C6H4BO2Cl (C2/c): calculated and measured properties

Volume
- expt.: 11.58 Å³/atom (120 K, diffraction)
- calculated, r²SCAN+rVV10: 10.94 Å³/atom